V₅Zn₂ in I4/mmm, No. 139
functional: r2SCAN meta-GGA
volume scaling exponent of the magnetic moment: 2.01
bulk modulus B: 131 GPa

Hf₂Fe₃Sn in P6₃/mmc, No. 194
functional: r2SCAN meta-GGA
volume scaling exponent of the magnetic moment: 1.42
bulk modulus B: 132 GPa

CaCo₂SbN in Cmcm, No. 63
functional: r2SCAN meta-GGA
volume scaling exponent of the magnetic moment: 3.22
bulk modulus B: 90.2 GPa

La₂CoNi₂ in Immm, No. 71
functional: r2SCAN meta-GGA
volume scaling exponent of the magnetic moment: 1.26
bulk modulus B: 66.3 GPa

SrMn₂C₂ in I4/mmm, No. 139
functional: r2SCAN meta-GGA
volume scaling exponent of the magnetic moment: 0.49
bulk modulus B: 118 GPa

CaNi5In in R-3m
functional: r2SCAN meta-GGA
volume scaling exponent of the magnetic moment: 2.13
bulk modulus B: 128 GPa

PrMn4Al8 in I4/mmm
functional: r2SCAN meta-GGA
remark: 4f moments left out
volume scaling exponent of the magnetic moment: 1.30
bulk modulus B: 90.9 GPa

Zr₃NbAl₂ in P3̄m1, No. 164
functional: r2SCAN meta-GGA
volume scaling exponent of the magnetic moment: 5.76
bulk modulus B: 117 GPa

Co₂₃B₆ in Fm3̄m, No. 225
functional: r2SCAN meta-GGA
volume scaling exponent of the magnetic moment: 0.88
bulk modulus B: 235 GPa

LiMo3O4(PO4)3 in P-1
functional: r2SCAN+U
volume scaling exponent of the magnetic moment: 0.14
bulk modulus B: 53.6 GPa

Ti₅Rh₄Ir in P4/mmm, No. 123
functional: r2SCAN meta-GGA
volume scaling exponent of the magnetic moment: 3.65
bulk modulus B: 204 GPa

FeB (iron monoboride) in I4₁/amd, No. 141
functional: r2SCAN meta-GGA
volume scaling exponent of the magnetic moment: 1.48
bulk modulus B: 230 GPa
experiment: FeB (Pnma): bulk modulus 248 GPa (powder, X-ray diffraction in a diamond anvil cell to 24 GPa)